Calculated properties

| formula | symmetry | case | measured | theory | remark | result |
|---|---|---|---|---|---|---|
| Mg₃Hg₂SeTe₄ | R3m | (0001) biaxial strain, ε = -2% | - | MACE-MPA-0+D3(BJ) (machine-learned potential) | - | energy relative to the unstrained cell 6.368 meV/atom; mean in-plane stress, positive in tension -1.590 GPa |
| TiNiCo₂ | P4/mmm | - | - | PBEsol | - | bulk modulus 216 GPa |
| CuAg6Bi2 | P-62m | on the lattice of CuAg6Sb2 | - | r²SCAN | doubtful: the k-mesh, or the interpolation on it, may be too coarse | density of states within about 0.2 eV of the Fermi level 0.300 states/eV per atom |
| AgAuZnSiTe4 | I-4 | - | - | HSE06 | - | calculated smallest direct gap 0.634 eV |
| C₄H₁₂Cl₂PtS₂ | P2₁/c | pressurized to 1.5 GPa | - | HSE06+D3 | - | longest distance from C to its first shell of neighbours 1.089 Å; change in volume -9.558 % |
| Sc₄ZrCd₅ | P4/mmm | - | - | PBEsol | - | elastic constant C33 97.06 GPa; elastic constant C44 65.88 GPa; Poisson's ratio (Hill average) 0.310; longitudinal speed of sound in a polycrystal 4.405 km/s; transverse speed of sound in a polycrystal 2.310 km/s; elastic Debye temperature 278.4 K |
| Mg₂Hg₂SSe₃ | R3m | - | - | mBJ | - | calculated smallest direct gap 0.961 eV |
| ScAsS₄ | I-4 | - | - | PBEsol | doubtful: the cell is unstable against strain in DFT | elastic constant C11 29.52 GPa; elastic constant C12 14.24 GPa; elastic constant C13 7.56 GPa; elastic constant C33 14.88 GPa; elastic constant C44 10.68 GPa |
| Pb₂Hg₃SeTe₄ | Immm | - | - | SevenNet-0 (machine-learned potential) | - | formation energy -0.2 eV per atom |
| MgCdS2 | P3m1 | +1% biaxial strain in the (10-10) plane | - | HSE06 | - | calculated band gap 2.9 eV |
| PbMg₄S₃Se₂ | I4mm | fixed PbCd₄S₃Se₂ cell | - | WC | - | calculated band gap 0.6 eV |
| Ti5Ta | Amm2 | - | - | PET-OMat-S (machine-learned potential) | - | volume 18 Å³ per atom |
| C₇H₅NO₅ | P-1 | (001) biaxial strain, ε = -1.5% | C7H5NO5 (P-1): a = 5.123, b = 8.776, c = 9.268 Å (120 K, X-ray diffraction, on the paper's own axes) | HSE06+D3 | - | lattice constant a 5.001 Å; lattice constant b 8.681 Å; lattice constant c 9.379 Å; density 1.723 g/cm³; mean distance to the nearest neighbour 1.151 Å; shortest distance from H to its first shell of neighbours 0.987 Å |
| FePt3Ni8 | P2/m | +3% biaxial strain in the (100) plane | - | SevenNet-l3i5 (machine-learned potential) | - | volume 12 Å³ per atom |
| MoVS₂Se₂ | P-6m2 | - | - | rev-vdW-DF2 | - | volume 19 Å³ per atom |
| Ti2SiGeO8 | I-4m2 | - | - | MACE-MPA-0+D3(BJ) (machine-learned potential) | - | elastic constant C44 38.53 GPa; Poisson's ratio (Hill average) 0.367; longitudinal speed of sound in a polycrystal 8.211 km/s; transverse speed of sound in a polycrystal 3.764 km/s; elastic Debye temperature 582.5 K |
| LuCuSb₂ | P4/nmm | - | - | HSE06 | - | volume 22 Å³ per atom |
| Cs₄AsI | Imma | - | - | PET-MAD-S 1.6 (machine-learned potential) | - | formation energy -0.9 eV per atom |
| CaBrCl | Cmmm | - | - | rev-vdW-DF2 | - | mean electron effective mass 0.59 electron masses |
| CuCdGe₂As₄ | I-4 | - | - | MACE-MPA-0 (machine-learned potential) | - | formation energy -0.1 eV per atom |
| In₂CN₂O₂ | P6₃/mmc | - | - | r²SCAN | - | bulk modulus 148 GPa |
| Bi4As2Se3 | P-3m1 | -1.5% uniaxial strain along [1-100] | - | GAM | - | calculated smallest direct gap 0.499 eV |
| ordered Ca₂Zn₀.₅Cd₀.₅ | P4/nmm | - | - | vdW-DF-cx | - | calculated band gap 0.0 eV |
| SnGeSeTe | Pmmm | - | - | rSCAN | - | calculated band gap 0.0 eV |